r2SCAN+rVV10 run on triclinic C17H18N2O (space group P-1, #2) finished: volume = 8.9 A^3/atom
r2SCAN+U run on orthorhombic Mo2LaF11 (space group Ibam, #72) finished: volume = 15.0 A^3/atom
DFT-r2SCAN run on Y3CuGa2 (space group Pnma) finished: volume = 23.3 A^3/atom
DFT-r2SCAN run on CaLaMgNbO6 (space group Cm) finished: volume = 12.3 A^3/atom
DFT-r2SCAN run on hexagonal ZnZr4GeC2 (space group P-6m2, #187) finished: volume = 16.8 A^3/atom
DFT-r2SCAN run on BaSr2Cu (space group Pnna) finished: volume = 47.8 A^3/atom
DFT-r2SCAN run on monoclinic Co2YLaSi4 (space group Pm, #6) finished: volume = 17.0 A^3/atom
r2SCAN+U run on Ba2Mn2TiSi2O9(PO4) (space group P-1) finished: volume = 13.3 A^3/atom
DFT-r2SCAN run on tetragonal Cr2SmSi2 (space group I4/mmm, #139) finished: volume = 17.5 A^3/atom
DFT-r2SCAN run on rhombohedral AgPd2B (space group R-3m, #166) finished: volume = 14.1 A^3/atom
DFT-r2SCAN run on Ca3Pd8Bi (space group R3m) finished: volume = 18.8 A^3/atom
DFT-r2SCAN run on orthorhombic AuRh3Zr4 (space group Imm2, #44) finished: volume = 18.7 A^3/atom
DFT-r2SCAN run on monoclinic Sr3BaN2H2 (space group Cm, #8) finished: volume = 20.7 A^3/atom
DFT-r2SCAN run on monoclinic AcCN2Cl (space group P2_1/m, #11) finished: volume = 17.4 A^3/atom
r2SCAN+rVV10 run on monoclinic BaAs2S4 (space group Cc, #9) finished: volume = 26.9 A^3/atom
r2SCAN+rVV10 run on orthorhombic ZnY3Te2 (space group Immm, #71) finished: volume = 27.7 A^3/atom
r2SCAN+rVV10 run on CsAg3Cl4 (space group Cmmm) finished: volume = 28.2 A^3/atom
DFT-r2SCAN run on edenharterite (PbTlAs3S6) finished: volume = 25.7 A^3/atom; vs lab value: volume 24.40 Å³/atom (diffraction)
r2SCAN+rVV10 run on orthorhombic HfLi2Fr2Te4 (space group C222, #21) finished: volume = 38.0 A^3/atom
r2SCAN+rVV10 run on monoclinic C4H8Cl3NO (space group Cc, #9) finished: volume = 11.9 A^3/atom; vs lab value: volume 12.95 Å³/atom (185 K, diffraction)
DFT-r2SCAN run on orthorhombic Sc6AsS4 (space group Cmcm, #63) finished: volume = 18.6 A^3/atom
r2SCAN+rVV10 run on HfZrSeS5 (space group Pm) finished: volume = 21.3 A^3/atom
DFT-r2SCAN run on monoclinic IrY3Ca (space group P2_1/m, #11) finished: volume = 30.5 A^3/atom
DFT-r2SCAN run on Ba2Pd4Sn3As (space group P-4m2) finished: volume = 23.9 A^3/atom